Simulation summary

* wulfenite (PbMoO4) (I41/a), start: r²SCAN: GW (G₀W₀@r²SCAN) calculated bandgap energy 4.17 eV
* SrSeS (Ima2): r²SCAN average electron effective mass 0.53 m₀
* Sm3CuGeS7 (P63): r²SCAN V/N 21.3 Å3/atom
* intermetallic PaTiTc2 (Fm-3m): r²SCAN E_f -0.36 eV atom⁻¹
* IrPS (Pmn21), start: r²SCAN: GW (G₀W₀@r²SCAN) calculated bandgap energy 1.87 eV
* K2Li3LuO4 (potassium lithium lutetium oxide) (P-1): HSE calculated direct band gap 4.96 eV
* cubic NiP2: r²SCAN+rVV10 D_calc 5.01 g/cm3, cohesive energy Ec 4.45 eV atom⁻¹, density of states at the Fermi level 0.056 per eV per atom [observed: density 4.7 g/cm³ (pyrite)]
* LiHg2TaF8 (lithium mercury tantalum fluoride) (P-1): HSE high-frequency dielectric constant ε∞ 2.28, lowest optical phonon frequency ω_opt(Γ) 23 cm⁻¹, max. Gamma-point phonon frequency (incl. LO/TO splitting) 693 cm⁻¹
* Ag5PS4Cl2 (Amm2): DD-r²SCANH with spin-orbit coupling calculated bandgap energy 3.05 eV [observed: band gap 2.71 eV (powder, UV-vis-NIR diffuse reflectance)]
* KICl4 (P4/mcc): r²SCAN E_f -0.94 eV atom⁻¹ [observed: KICl4 (monoclinic, H0_10, P21/c): formation enthalpy -570 kJ/mol (298 K)]
* LiPtH2 (lithium platinum hydride) (R-3m): r²SCAN E_f -0.39 eV atom⁻¹
* ZnTi3Nb2O12 (Cmmm): r²SCAN calculated Kane parameter Ep for the transition across the lowest direct bandgap 0.00 eV